Calculated properties

[r²SCAN+D3(BJ)] ZrVAs₂ in P6₃mc, cell parameters taken from ZrTiAs₂: net magnetic moment μ = 0.52 Bohr magnetons per atom
[LDA] Na3LiH4 in Pm-3m: bulk modulus = 30 GPa
[r2SCAN] SnGe₃ in R3m, (0001)-plane biaxial strain: +1.5%: electronic DOS in a window of about ±0.2 eV centered on the Fermi energy = 0.050 states/eV per atom, energy difference ΔE with respect to the unstrained lattice = 4.470 meV per atom, mean biaxial stress (tension positive) = 2.000 GPa
[BLYP+D3(BJ)] InAl₄P₅ in R3m, (0001)-plane biaxial strain: +0.5%: energy difference ΔE with respect to the unstrained lattice = 0.609 meV per atom, mean biaxial stress (tension positive) = 0.881 GPa
[r2SCAN] Sc₄HfTiIn₆ in I4/mmm, (001)-plane biaxial strain: +1.5%: calculated band gap Eg = 0.00 eV
[r²SCAN+D3(BJ)-ATM] Li5PS in P4/mmm: total (electronic + ionic) dielectric constant = 13.7
[LDA] SrZrPt₂Zn₂ in P3̄m1: calculated band gap Eg = 0.00 eV
[HSE06] CdSnSiO5 in C2/c, -1.6% uniaxial strain along [001]: calculated band gap Eg = 4.25 eV
[r²SCAN+SOC] CaAg₂Ga in R3̄m: volume per atom = 21.8 Å³/atom
[PBEsol] Be₅MgS₄Te₂ in P3m1 (remark: without LO-TO splitting): highest phonon wavenumber at q = 0 (without LO–TO splitting) = 629 cm^-1
[HSE06] InGa₂BAs₄ in R3m, (0001)-plane biaxial strain: -1.6%: volume per atom = 21.4 Å³/atom
[r²SCAN+D3(BJ)] arsenic dioxide (AsO₂) in Im3̄m (remark: doubtful): volume per atom = 11.2 Å³/atom; vs lab value: AsO2 (Pnma): volume 13.63 Å³/atom (diffraction)
[PBEsol] V₂W₃CN₄ in P3m1: bulk modulus = 382 GPa
[PBEsol] LiTiNO in Pmmn: harmonic average of the effective mass of holes over crystal directions = 0.370 mₑ, Hill shear modulus = 110.5 GPa, Hill Young's modulus EH = 267.3 GPa, Poisson's ratio (Voigt–Reuss–Hill average) = 0.210, polycrystalline longitudinal elastic wave velocity vl = 8.748 km s⁻¹
[HSE06] Na₂Li₂SSe in P4mm: unit-cell parameter a = 4.101 Å, c = 6.649 Å, ρ_calc = 2.537 g/cm3, mean NN distance = 2.618 Å
[LDA] Ba₅SrS₂Se₄ in C2/m (remark: doubtful: it includes the strain energy of another functional's geometry): Ba₃SSe₂–Sr₃SSe₂ mixing energy (P3̄m1 endmembers as reference) = 7.052 meV per atom
[r2SCAN] K₂SnWO₆ in Fm3̄m: ρ_calc = 6.228 g/cm3, mean NN distance = 2.119 Å, unit-cell parameter a = 7.981 Å, mean distance between the tin site and the 6 closest atoms = 2.065 Å
[LAK] AlSiO3 in P-31m: calculated band gap Eg = 6.01 eV
[N12] HfPdAl2 in P4/mmm: electronic DOS in a window of about ±0.2 eV centered on the Fermi energy = 0.412 states/eV per atom, mean Fermi speed = 6.155 10⁵ m/s
[PBEsol] Sc4C2SSe in P-6m2: lowest ω_opt(Γ) (< 0 if imaginary) = 110.8 cm^-1
[PBEsol] KHO in P2₁ (remark: doubtful: it relaxed to a cell whose proportions differ from the given one's by over 8%): calculated band gap Eg = 3.89 eV
[HSE06] BeHg₄Se₅ in I4̄, (001)-plane biaxial strain: +2%: volume per atom = 26.7 Å³/atom
[HSE06] InGa in Cmcm: electronic DOS in a window of about ±0.2 eV centered on the Fermi energy = 0.365 states/eV per atom, mean Fermi speed = 12.89 10⁵ m/s
[r²SCAN+SOC] LuTaS4 in C2/c: calculated band gap Eg = 0.71 eV
[r2SCAN] Ba₂AuP in Fm3̄m, (111)-plane biaxial strain: -1.5%: lowest ω_opt(Γ) (< 0 if imaginary) = 60.04 cm^-1, ⟨ε∞⟩ = 14.85, isotropically averaged refractive index n(λ → ∞) = 3.854
[optB88-vdW] TaW₃ in P2/m: formation energy = -0.08 eV atom⁻¹
[LDA] InAlS₃ in Cmc2₁ (remark: without LO-TO splitting): highest phonon wavenumber at q = 0 (without LO–TO splitting) = 479 cm^-1
[LDA+U] Nb₄Ir₄Ga₂BiSb in I4̄: volume per atom = 18.7 Å³/atom
[EAM (force field)] Ta₂Mo₃Ni in R3̄m (remark: doubtful: it relaxed to a cell whose proportions differ from the given one's by over 8%): volume per atom = 16.4 Å³/atom
[r2SCAN] Hf₂ZrS₆ in Cm, -1% uniaxial deformation along [100]: volume per atom = 22.8 Å³/atom
[HSE06] MgCd4S5 in R3m, -2.4% biaxial strain in the (11-20) plane: strain along the (112̄0) plane normal = 2.405 %
[PET-OMat-S (machine-learned potential)] spinel CdGa2O4 in Fd-3m (remark: without LO-TO splitting): highest phonon wavenumber at q = 0 (without LO–TO splitting) = 670 cm^-1